Calculated properties

crystal, symmetry, case, functional, remark, result, lab value
trigonal ordered In0.5Al1.5BSb3, P3m1, -, r²SCAN, -, density 4.962 g/cm³; mean distance to the nearest neighbour 2.513 Å; lattice constant a 4.168 Å; lattice constant c 21.09 Å; mean distance from the Sb site to its first shell of neighbours 2.572 Å, -
rhombohedral AlN5Sc2Y2, R3m, "+2% uniaxial strain along [1-100], other dimensions held", PET-OMAD-S+D3(BJ) (machine-learned potential), without LO-TO splitting, highest zone-center phonon frequency 650 cm-1, -
scheelite-type GeO4Zr, -, "+1.6% biaxial strain in the (100) plane, other dimensions held", rigid-ion Morse (force field), without LO-TO splitting, highest zone-center phonon frequency 873 cm-1, "unstrained GeO4Zr (I41/a): highest zone-centre phonon = 802 cm⁻¹ (powder, Raman spectroscopy)"
tetragonal Mo3Ta2Ti, P4/mmm, -, GGA-PBEsol, -, bulk modulus 223 GPa, -
CaGe2O5, P-1, "+2% biaxial strain in the (100) plane, other dimensions held", GGA-PBEsol, -, calculated band gap 2.30 eV, -
hexagonal Hf2N2Se, P63/mmc, -0.75% biaxial strain in the (0001) plane, GGA-PBEsol, -, lowest optical phonon at the zone centre (negative if imaginary) 53.41 cm⁻¹, -
trigonal H2SeSr2, P-3m1, -, GGA-PBEsol, without LO-TO splitting, highest zone-center phonon frequency 860 cm-1, -
rhombohedral CaHfN2, R-3m, -, r²SCAN, -, lowest optical phonon at the zone centre (negative if imaginary) 133.3 cm⁻¹, -